| formula | space group | case | theory | calculated energy band gap [eV] | observed |
|---|---|---|---|---|---|
| GaS | R3̄m | - | PBE+D3(BJ) | 1.43 | GaS (3-layer polytype, R-3m): band gap = 2.55 eV (film, room-temperature photoluminescence) |
| TaRu | Pm3̄m | on the lattice of ZrRu | DFT-PBE | 0.00 | - |
| Ta₃CS₂ | Amm2 | - | rVV10 | 0.00 | - |
| Ti3HfCN3 | R3m | +2% biaxial strain in the (0001) plane, other dimensions held | DFT-PBE | 0.00 | - |
| Y₄CdAs₄S | R3m | +2% uniaxial strain along [0001] | DFT-PBE | 1.06 | - |
| YGa₂AlN₄ | Pm | - | DFT-PBE | 1.64 | - |
| 2H-WSe2 | P63/mmc | +2.4% biaxial strain in the (0001) plane | HSE06@PBE | 1.24 | WSe2 (P63/mmc): band gap = 1.2 eV (n-type) |
| Sr2AlTaO6 | P4/mmm | - | DFT (r2SCAN) | 1.42 | - |
| ordered W₀.₅Mo₀.₅S₂ | P3̄m1 | +1% biaxial strain in the (0001) plane, other dimensions held | HSE06@PBE | 1.28 | unstrained W0.5Mo0.5S2 (alloy, P63/mmc): band gap = 1.4 eV (photoluminescence at ambient conditions) |
| Sr₂CoWS₆ | Fm3̄m | at 2 GPa | DFT (LDA) | 0.00 | - |
| Ag₄Ga₄SSe₇ | Pm | - | HSEsol | 0.00 | - |
| HfSi₃O₈ | C2/m | - | GLLB-SC | 6.62 | - |